* CdSnSe2 in P4mm: rVV10 formation enthalpy -0.2 eV/atom
* AlTc2 in I4/mmm, tetragonal, -2.25% uniaxial strain along [001]: optB88-vdW DOS near E_F (about ±0.2 eV) 0.575 states/eV per atom, mean Fermi speed 4.331 10⁵ m/s, strain energy per atom 3.489 meV per atom, uniaxial stress (tension positive) -3.389 GPa
* indium in Fm-3m, cubic: CHGNet 0.3.0 (machine-learned potential) mean atomic volume 28 Å³ per atom [experiment: In (I4/mmm): volume 26.02 Å³/atom (diffraction)]
* Ca2TiSnO6 in P4/mmm, at 6 GPa: PBE computed min. direct gap 2.512 eV
* GeHf2O8Si in C2/m, monoclinic: LAK hole eff. mass (directional harmonic avg.) 1.765 m₀
* B2 NiMn in Pm-3m, on the lattice of NiAl: PET-OMat-S (machine-learned potential) K_0 410 GPa
* IrNi in P4/mmm: PET-OMat-S (machine-learned potential) Hill-averaged shear modulus G_H 124.1 GPa, Hill-averaged Young's modulus 322.2 GPa, elastic constant C11 439.9 GPa, elastic constant C12 176.4 GPa, elastic constant C13 213.8 GPa, elastic constant C33 319.9 GPa
* Ru2Rh in Cmcm: rSCAN DOS near E_F (about ±0.2 eV) 0.824 states/eV per atom
* zirconium ditelluride, nanosheet: PBEsol cell parameter a 3.883 Å, mean NN distance 2.881 Å, z_max − z_min of the atomic positions 3.619 Å
* B4V3 in Immm, orthorhombic, +1.6% biaxial strain in the (001) plane: MACE-MPA-0 (machine-learned potential) mean atomic volume 9 Å³ per atom [experiment: unstrained B4V3 (Immm): volume 8.52 Å³/atom (diffraction)]
* Na4PtRuSb4 in C2/m, monoclinic, +2.25% uniaxial strain along [010]: r2SCAN d_max from Ru to its first coordination shell 3.039 Å
* Cl6LiNaPb2 in P4/mmm, tetragonal, at 3 GPa: PBE mean atomic volume 32 Å³ per atom
* W4Se7S in Cm, +0.75% shear strain between [001] and [010]: GFN1-xTB (tight binding) hole eff. mass (directional harmonic avg.) 1.157 m₀
* AlMg14Sb in P-6m2, hexagonal: r2SCAN (remark: doubtful: the k-mesh, or the interpolation on it, may be too coarse) cell parameter a 6.347 Å, length of lattice vector c 10.08 Å
* TaW7 in C2/m, monoclinic, -1.5% biaxial strain in the (001) plane: EAM (force field) mean atomic volume 16 Å³ per atom
* NiSi in Pmmn, +2.4% uniaxial strain along [010]: MACE-MPA-0 (machine-learned potential) (remark: doubtful: it relaxed to a cell whose proportions differ from the given one's by over 8%; without LO-TO splitting) highest-frequency Γ mode without LO–TO splitting 346 cm-1 [experiment: NiSi (Pnma): highest zone-centre phonon 398 cm⁻¹ (film, Raman scattering at room temperature)]
* Ge2Si in Imma, orthorhombic, +2.25% shear strain between [001] and [100]: PET-OMAD-S (machine-learned potential) strain energy per atom 1.899 meV per atom, shear stress component 1.228 GPa
* tetragonal zirconia, +2.4% biaxial strain in the (001) plane: rigid-ion Morse (force field) (remark: doubtful; without LO-TO splitting) highest-frequency Γ mode without LO–TO splitting 726 cm-1 [experiment: unstrained ZrO2 (tetragonal, P42/nmc): highest zone-centre phonon 648 cm⁻¹ (powder, Raman spectroscopy)]
* GeSi in R-3m, rhombohedral: GFN1-xTB (tight binding) (remark: without LO-TO splitting) highest-frequency Γ mode without LO–TO splitting 435 cm-1 [experiment: Si0.5Ge0.5 (diamond-type random alloy, Fd-3m): highest zone-centre phonon 490 cm⁻¹ (film, 300 K, Raman scattering)]
* indium(III) telluride, nanosheet, -1% biaxial strain in its plane: SevenNet-l3i5 (machine-learned potential) strain energy per atom 1.063 meV per atom, mean normal membrane stress (tension positive) -0.539 N/m
* CoNi9Pt2 in P4/mmm, tetragonal: EAM (force field) (remark: without LO-TO splitting) highest-frequency Γ mode without LO–TO splitting 305 cm-1
* Hg4S3Te in I-42m, tetragonal, +2.4% biaxial strain in the (001) plane: PBE mean atomic volume 30 Å³ per atom
* cesium hexafluoroaluminate in Fm-3m, cubic: SevenNet-l3i5+D3(BJ) (machine-learned potential) mean atomic volume 20 Å³ per atom [experiment: volume 20.26 Å³/atom (diffraction)]
* tetragonal CsAuCl3 perovskite in I4/mmm, +2.4% uniaxial strain along [001]: PBEsol strain energy per atom 1.339 meV per atom, uniaxial stress (tension positive) 0.699 GPa